Task: estimate the DFT (PBEsol) result for ferroelectric NbLiO₃.
Answer: calculated largest Eg near the Fermi energy 3.499 eV and calculated ε(lowest unoccupied) − ε(highest occupied) 3.499 eV
When NbLiO3 (R3c) is measured, the band gap is 4.0 eV (trigonal).

Q: What does hybrid DFT (HSE06) give for neutral antisite W on the Mo sublattice (site 1 of 2) in orthorhombic Mo₃WSe₈ (Imm2) (calculated in a cell of 24 atoms)?
A: The calculated largest Eg near the Fermi energy is 1.402 eV and the calculated ε(lowest unoccupied) − ε(highest occupied) is 1.402 eV.

Task: estimate the DFT (PBEsol) result for a neutral Cs vacancy (4-fold site) in Cs2S (Pnma) (48-atom cell).
Answer: calculated largest Eg near the Fermi energy 2.268 eV and calculated ε(lowest unoccupied) − ε(highest occupied) 0.000 eV

Task: estimate the BEEF-vdW result for a neutral missing Zr atom in monoclinic ZrBaSiO₅ (C2/c) (calculated in a cell of 32 atoms).
Answer: calculated largest Eg near the Fermi energy 2.963 eV and calculated ε(lowest unoccupied) − ε(highest occupied) 0.475 eV

Task: estimate the DFT (PBEsol) result for cubic CdCsCl₃ (Pm3̄m).
Answer: calculated largest Eg near the Fermi energy 1.665 eV and calculated ε(lowest unoccupied) − ε(highest occupied) 1.665 eV
When CdCsCl3 (P63/mmc) is measured, the optical gap is 4.75 eV (optical absorption).

Task: estimate the DFT (PBEsol) result for a P atom occupying a Te lattice site (site 3 of 3) in a sheet of ScSb₅Se₆Te₃ (1 of 9 replaced).
Answer: calculated largest Eg near the Fermi energy 0.810 eV and calculated ε(lowest unoccupied) − ε(highest occupied) 0.000 eV

Q: What does RS-DDH give for Sb substituting for Bi (7-fold site) in Bi2OSF2 (Pmc21) (1 in 8)?
A: The calculated largest Eg near the Fermi energy is 3.655 eV and the calculated ε(lowest unoccupied) − ε(highest occupied) is 3.655 eV.

Q: What does PBE0 give for Au substituting for Cu in CuTa2O6 (Imm2) (1 in 4) (remark: doubtful)?
A: The calculated largest Eg near the Fermi energy is 2.156 eV.
Experiment gives undoped CuTa2O6 (phase not stated) a band gap of 2.4 eV (approximate).

Q: What does hybrid DFT (HSE06) give for a B atom occupying a Si lattice site in cubic SiN₂ (Pa3̄) (1 of 16 replaced)?
A: The calculated largest Eg near the Fermi energy is 6.289 eV and the calculated ε(lowest unoccupied) − ε(highest occupied) is 0.000 eV.

Q: What does hybrid DFT (HSE06) give for CsNiC2N2Br (I4/mmm)?
A: The calculated largest Eg near the Fermi energy is 3.673 eV, the calculated ε(lowest unoccupied) − ε(highest occupied) is 3.673 eV and the largest on-site spin moment is 1.715 μB.

Q: What does hybrid DFT (HSE06) give for orthorhombic RhAgF₄ (Cmmm)?
A: The calculated largest Eg near the Fermi energy is 2.705 eV and the calculated ε(lowest unoccupied) − ε(highest occupied) is 2.705 eV.

Task: estimate the PBEsol+D3(BJ) result for a Te atom occupying a Ga lattice site (site 1 of 2) in hexagonal Ga₂S₃ (1 of 12 replaced).
Answer: calculated largest Eg near the Fermi energy 0.578 eV and calculated ε(lowest unoccupied) − ε(highest occupied) 0.000 eV
In experiments on undoped Ga2S3 (monoclinic, Cc), the band gap is 3.05 eV (single crystal, 300 K, thermoreflectance).